Computed values

Compound  Symmetry  Case  Method  Remark  Result  experiment
strontium lead titanium oxide (Sr₂PbTi₃O₉)  P4/mmm, no. 123  at a pressure of 4 GPa  LAK  -  m_e* 0.69 m_e  -
Ga4TeSe2S  P3m1  +1% uniaxial strain along [11-20]  PBE+D3(BJ)  -  volume per atom 25.3 Å^3/atom  -
MnZnO2  P3m1  -  rigid-ion Morse (force field)  -  shear modulus (VRH average) 27.00 GPa; Hill-averaged Young's modulus 75.01 GPa; elastic constant C11 155.7 GPa; elastic constant C12 103.7 GPa; elastic constant C13 93.96 GPa; elastic constant C33 129.3 GPa  -
niobium oxide (NbO₂)  I4₁/amd, no. 141  -  PBE  -  volume per atom 12.0 Å^3/atom  NbO2 (I41/a): volume = 11.72 Å³/atom (diffraction)
Y2TaAsO8  Cm  -2% biaxial strain in the (100) plane  HSE06  -  calculated smallest valence-to-conduction band gap at the same k-point 4.911 eV  -
4H-Ge  -  -1.2% equibiaxial strain in (0001)  PBE  -  out-of-plane strain ε_⊥ for the (0001) orientation 0.432 %  -
cubic BaSnO₃  -  -0.75% uniaxial strain parallel to [110]  rigid-ion Morse (force field)  -  strain energy per atom 0.586 meV per atom; uniaxial stress (tension positive) -1.788 GPa  -
L12 FePd3  Pm-3m  -  PBE  -  elastic-constant Debye temperature T_D 341.2 K  -
Pb₅C₃Ge₂  P3m1, no. 156  at a pressure of 0.5 GPa  LDA  -  N(E) within ~0.2 eV of E_F 0.218 states/eV per atom  -
ZrTiO4  Cm  +1.6% uniaxial strain along [010], other dimensions held  LDA  doubtful  orientationally averaged effective hole mass (harmonic average) 5.774 m_e  -
Na2TaNbO6  R3  -3% biaxial strain in the (0001) plane  SevenNet-0+D3(BJ) (machine-learned potential)  without LO-TO splitting  top zone-centre optical mode 933 cm^-1  -
strontium scandium hafnium oxide (SrSc₂HfO₆)  R32, no. 155  -  PBE  -  volume per atom 13.0 Å^3/atom  -
thortveitite-type In2Ge2O7  C2/m  at 15 GPa  PET-OMAD-S (machine-learned potential)  -  volume per atom 11.7 Å^3/atom  In2Ge2O7 (C2/m) at ambient pressure: volume = 12.54 Å³/atom (diffraction)
cesium rubidium zirconium iodide (CsRbZrI₆)  F4̄3m, no. 216  -  PBEsol  -  ν_H 0.283; longitudinal sound velocity v_l (polycrystalline) 2.018 km s⁻¹; transverse wave speed c_T in a polycrystalline solid 1.110 km s⁻¹; elastic-constant Debye temperature T_D 105.9 K  -
lanarkite-type Pb₂MoO₅  -  +2% uniaxial strain parallel to [100]  PBEsol  -  volume per atom 17.3 Å^3/atom  unstrained Pb2MoO5 (C2/m): volume = 17.19 Å³/atom (293 K, diffraction)
ordered InP₀.₆As₀.₄  I4̄m2, no. 119  -  PET-OMAD-S+D3(BJ) (machine-learned potential)  -  lowest zone-center optical phonon frequency (negative if imaginary) 43.63 cm^-1  -
CuAlPt2F12  P-1  -  PET-MAD-S 1.6 (machine-learned potential)  -  compression modulus 38 GPa  -
manganese iron gallium silicide (Mn₃Fe₃GaSi)  R3m, no. 160  -  LAK  -  N(E) within ~0.2 eV of E_F 0.547 states/eV per atom; spin polarization P close to the Fermi level -21.90 %; maximum site-projected spin moment 3.169 Bohr magnetons  -
TiSiO₄  C2, no. 5  (001) biaxial strain, ε_∥ = +2%, ε_⊥ = 0  CHGNet 0.3.0 (machine-learned potential)  -  strain energy per atom 11.04 meV per atom; ⟨σ_∥⟩ (tension positive) 4.223 GPa  -
Mo3P  I-42m  -0.75% uniaxial strain along [001]  PBEsol  -  N(E) within ~0.4 eV of E_F 0.683 states/eV per atom; strain energy per atom 0.879 meV per atom; uniaxial stress (tension positive) -2.498 GPa  -
LaHfNO2  Pmma  at 6 GPa  PBEsol  -  m_e* 0.50 m_e  -
Sc₃Ru₂ intermetallic  P6₃/m, no. 176  -  r2SCAN  -  volume per atom 19.7 Å^3/atom  -
ordered Mn₃Si₀.₅Sn₀.₅C  P4/mmm, no. 123  -  PBEsol  -  N(E) within ~0.2 eV of E_F 0.685 states/eV per atom; spin polarization P close to the Fermi level -36.43 %; maximum site-projected spin moment 0.977 Bohr magnetons  -
La2MoSbSe2  P-4m2  at 3 GPa  LDA  -  volume per atom 24.3 Å^3/atom  -